When CaAuNiP2 in No. 119 is calculated with GGA-PBEsol, the density is 7.392 g/cm3, the ⟨dNN⟩ is 2.473 angstrom, the unit-cell parameter a is 4.066 angstrom, the length of lattice vector c is 9.721 angstrom and the average distance from the Au site to its 4 nearest neighbors is 2.425 angstrom.

When NiCr2O4 in Fd-3m (+4.5% biaxial strain in the (001) plane) is calculated with r²SCAN, the density is 5.152 g/cm3, the ⟨dNN⟩ is 1.977 angstrom, the shortest center-to-vertex distance in the Ni coordination polyhedron is 1.990 angstrom, the longest Ni–X distance (X = first-shell neighbor) is 1.990 angstrom and the strain perpendicular to the (001) plane is -6.140 %. When unstrained NiCr2O4 (spinel, Fd-3m) is measured, the density is 5.27 g/cm³.

We ran GGA-PBE on tetragonal bismuth ferrite (remark: not the ground state) and found that its density is 7.436 g/cm3, its ⟨dNN⟩ is 1.999 angstrom, its unit-cell parameter a is 3.754 angstrom, its length of lattice vector c is 4.956 angstrom and its average distance from the Fe site to its 5 nearest neighbors is 1.991 angstrom. In the lab, BiFeO3 (rhombohedral R3c) shows a density of 8.33 g/cm³ (powder, X-ray density, XRD Rietveld).

We ran GGA-PBEsol on TaVSe5 in No. 6 and found that its density is 5.377 g/cm3, its ⟨dNN⟩ is 2.383 angstrom, its unit-cell parameter a is 6.550 angstrom, its cell parameter along the b axis is 3.878 angstrom, its length of lattice vector c is 7.622 angstrom and its conventional unit-cell parameter β is 90.39 degrees.

We ran GGA-PBE on rock salt strontium telluride (uniaxial [001] strain of +1.2%) and found that its density is 4.662 g/cm3, its ⟨dNN⟩ is 3.357 angstrom, its shortest center-to-vertex distance in the Sr coordination polyhedron is 3.357 angstrom, its longest Sr–X distance (X = first-shell neighbor) is 3.402 angstrom and its mean ε_trans is -0.151 %. In the lab, unstrained SrTe (rock-salt, Fm-3m) shows a density of 4.83 g/cm³.

We ran GGA-PBEsol on manganese chromite (MnCr2O4) in No. 216 ((001) biaxial strain, ε = -1%) and found that its density is 5.109 g/cm3, its ⟨dNN⟩ is 1.980 angstrom, its shortest center-to-vertex distance in the O coordination polyhedron is 1.976 angstrom, its longest O–X distance (X = first-shell neighbor) is 1.996 angstrom and its strain perpendicular to the (001) plane is 1.208 %. Experimentally, unstrained MnCr2O4 (Fd-3m) has a density of 4870 kg/m³.

When HfPtS4 in P2/m is calculated with rev-vdW-DF2, the density is 6.840 g/cm3, the ⟨dNN⟩ is 2.452 angstrom, the unit-cell parameter a is 5.740 angstrom, the cell parameter along the b axis is 3.603 angstrom, the length of lattice vector c is 5.895 angstrom and the conventional unit-cell parameter β is 92.14 degrees.

We ran GGA-PBE on hcp magnesium and found that its density is 1.764 g/cm3, its ⟨dNN⟩ is 3.174 angstrom, its unit-cell parameter a is 3.199 angstrom, its length of lattice vector c is 5.163 angstrom and its average distance from the Mg site to its 12 nearest neighbors is 3.187 angstrom. Measurements on Mg (P63/mmc) find a density of 1.74 g/cm³ (cast) and a = 3.21, c = 5.21 Å (cph).

When Li2Mn2PAs in No. 99 is calculated with GGA-PBE, the density is 4.081 g/cm3, the ⟨dNN⟩ is 2.478 angstrom, the unit-cell parameter a is 3.852 angstrom, the length of lattice vector c is 6.297 angstrom and the average distance from the Li site to its 13 nearest neighbors is 2.991 angstrom.

We ran r²SCAN on TiHf2NbO8 in No. 35 and found that its density is 7.308 g/cm3, its ⟨dNN⟩ is 2.015 angstrom, its unit-cell parameter a is 6.701 angstrom, its cell parameter along the b axis is 6.761 angstrom, its length of lattice vector c is 6.276 angstrom and its average distance from the Ti site to its 6 nearest neighbors is 2.030 angstrom.

We ran r²SCAN on NbAl in Cmmm and found that its density is 5.965 g/cm3, its ⟨dNN⟩ is 2.783 angstrom, its unit-cell parameter a is 4.029 angstrom, its cell parameter along the b axis is 12.95 angstrom and its length of lattice vector c is 3.839 angstrom.

When EuPb3 in No. 221 is calculated with GGA-PBEsol (remark: not the ground state), the density is 11.26 g/cm3, the ⟨dNN⟩ is 3.429 angstrom, the unit-cell parameter a is 4.850 angstrom and the average distance from the Eu site to its 12 nearest neighbors is 3.429 angstrom. Experiment gives it a = 4.918 Å.

We ran GGA-PBE on Sc5AlN6 in R3 and found that its density is 3.579 g/cm3, its ⟨dNN⟩ is 2.058 angstrom, its unit-cell parameter a is 6.313 angstrom, its length of lattice vector c is 13.54 angstrom and its average distance from the Sc site to its 4 nearest neighbors is 2.155 angstrom.

When Pd2Pt2GeSi3 in Pm is calculated with GGA-PBE, the density is 10.07 g/cm3, the ⟨dNN⟩ is 2.461 angstrom, the unit-cell parameter a is 5.680 angstrom, the cell parameter along the b axis is 3.609 angstrom, the length of lattice vector c is 6.113 angstrom and the conventional unit-cell parameter β is 90.08 degrees.

We ran GGA-PBE on hafnium germanate (HfGeO4) in No. 65 and found that its density is 7.779 g/cm3, its ⟨dNN⟩ is 1.952 angstrom, its unit-cell parameter a is 6.549 angstrom, its cell parameter along the b axis is 6.692 angstrom, its length of lattice vector c is 3.070 angstrom and its average distance from the Hf site to its 6 nearest neighbors is 2.076 angstrom.

When Ga3Al3PAs5 in P3m1 is calculated with DFT-LDA, the density is 4.399 g/cm3, the ⟨dNN⟩ is 2.414 angstrom, the unit-cell parameter a is 3.958 angstrom, the length of lattice vector c is 19.36 angstrom and the average distance from the Ga site to its 4 nearest neighbors is 2.427 angstrom.